Within optPBE-vdW, Si2Sb2Te3Se3 (P1) is found to have a volume of 31.1 Å³ per atom.

Within Tersoff (force field), Si3C (C2/m) (+1.5% isotropic strain within the (001) plane) (remark: without LO-TO splitting) is found to have a highest zone-center phonon frequency of 1133 cm⁻¹.

RhZrSc4 (P4/mmm) was studied in TM, where its density of states within about 0.2 eV of the Fermi level equals 1.284 states/eV per atom.

Within HSE03, BaHgAsH (P4/nmm) (remark: doubtful: it relaxed to a cell whose proportions differ from the given one's by over 8%) is found to have a density of states within about 0.2 eV of the Fermi level of 0.075 states/eV per atom.

Within SevenNet-0 (machine-learned potential), Rb3CO3F (P6_3/m) is found to have a volume of 20.1 Å³ per atom. When Rb3CO3F (R-3c) is measured, the volume is 18.92 Å³/atom (diffraction).

VMo4ZrN6 (R3) was studied in r2SCAN+SOC, where its calculated band gap equals 0.00 eV.

Within SCAN+rVV10, Ba2Zn2Al (Immm) is found to have a calculated band gap of 0.00 eV.

Within PET-MAD-S 1.6 (machine-learned potential), AlV2 (Cmcm) is found to have a bulk modulus of 139 GPa.

Within DFT-r2SCAN, ZrSiC2 (P6_3mc) is found to have a hole mass (harmonic mean over directions) of 0.292 m_e, a shear modulus (Hill average) of 50.49 GPa, a Young's modulus (Hill average) of 137.4 GPa, an elastic constant C11 of 277.0 GPa and an elastic constant C12 of 91.35 GPa.

Within rVV10, PtNO2F6 (Cmmm) (P = 2 GPa) is found to have a lowest optical phonon at the zone centre (negative if imaginary) of -36.84 cm⁻¹.

Within EAM (force field), Pt4AuCu (P4/mmm) is found to have an elastic constant C44 of 55.77 GPa, a Poisson's ratio (Hill average) of 0.395, a longitudinal speed of sound in a polycrystal of 3.757 km/s, a transverse speed of sound in a polycrystal of 1.564 km/s and an elastic Debye temperature of 215.0 K.

Within GW (G0W0@r2SCAN), Sc2Se2Te (Immm) is found to have a calculated band gap of 1.85 eV.

Within PET-OMat-S (machine-learned potential), Mo4NbV (P-3m1) (remark: without LO-TO splitting) is found to have a highest zone-center phonon frequency of 279 cm⁻¹.

Within SevenNet-l3i5+D3(BJ) (machine-learned potential), TeSe2 (C2) (remark: doubtful: it relaxed to a cell whose proportions differ from the given one's by over 8%; without LO-TO splitting) is found to have a highest zone-center phonon frequency of 188 cm⁻¹.

RhNiIn2 (Fm-3m) was studied in DFT-PBEsol, where its density of states within about 0.2 eV of the Fermi level equals 0.637 states/eV per atom, its mean Fermi velocity equals 5.339 10⁵ m/s, its Drude plasma energy (mean over directions) equals 6.132 eV and its resistivity times mean free path, ρλ (mean over directions) equals 8.408 10⁻¹⁶ Ω m².

SrAg2P4 (I4/mmm) was studied in DFT-r2SCAN, where its volume equals 21.9 Å³ per atom.